## FeNi₂HgN [#123]
DFT (PBEsol) results
remark: doubtful: two programs disagree under PBEsol
DOS near E_F (about ±0.2 eV): 0.877 states/eV per atom
spin polarization ratio near the Fermi energy: -37.12 %

## AgScSnO₄ [#82]
hybrid DFT (HSE06) results
calculated bandgap: 3.1 eV

## GeO₂ [#46], -2% uniaxial strain along [100]
DFT (PBEsol) results
remark: without LO-TO splitting
maximum zone-center phonon frequency (no LO-TO splitting): 970 cm^-1
experimental value: unstrained GeO2 (rutile-type, P42/mnm): highest zone-centre phonon = 873 cm⁻¹ (300 K, micro-Raman spectroscopy)

## Zn6SeSTe4 [I222], -1.6% biaxial strain in the (010) plane
PET-OMat-S+D3(BJ) (machine-learned potential) results
remark: without LO-TO splitting
maximum zone-center phonon frequency (no LO-TO splitting): 281 cm^-1

## NbRh₂Hg [#139], -2% biaxial strain in the (001) plane
SevenNet-l3i5 (machine-learned potential) results
cell volume per atom: 16 A^3/atom

## GeTe₂ [#43]
PET-OMat-S (machine-learned potential) results
cell volume per atom: 40 A^3/atom

## Hf₂Zr₃Zn [#123]
DFT (PBEsol) results
lowest q = 0 optical phonon frequency ν_opt (minus sign if imaginary): 57.41 cm^-1
ab-plane electron-phonon resistivity at 300 K: 57.24 μΩ·cm
phonon-induced electrical resistivity in the c direction at 300 K: 113.9 μΩ·cm
electron-phonon coupling constant λ: 1.230
mean free path of electrons at 300 K: 1.776 nm

## B₄N₃P [#6]
DFT (r2SCAN) results
remark: without LO-TO splitting
maximum zone-center phonon frequency (no LO-TO splitting): 1085 cm^-1

## LaLuV2O8 [I-4m2], +1% biaxial strain in the (001) plane, other dimensions held
DFT (r2SCAN) results
energy relative to the unstrained structure: 2.295 meV per atom
average in-plane stress (tensile positive): 2.545 GPa

## MnPd₅ [#189]
TM results
remark: not the ground state
DOS near E_F (about ±0.2 eV): 1.217 states/eV per atom
spin polarization ratio near the Fermi energy: 6.50 %
largest single-site spin moment (m_max): 3.947 μB

## Sr2Ir3Rh [R-3m]
DFT (PBEsol) results
length of lattice vector a: 5.347 Å
c-axis length: 13.48 Å
mass per unit volume: 12.76 g/cm3
nearest-neighbor distance averaged over all atoms: 2.837 Å

## MnCd₃Se₄ [#111]
HISS results
calculated bandgap: 2.2 eV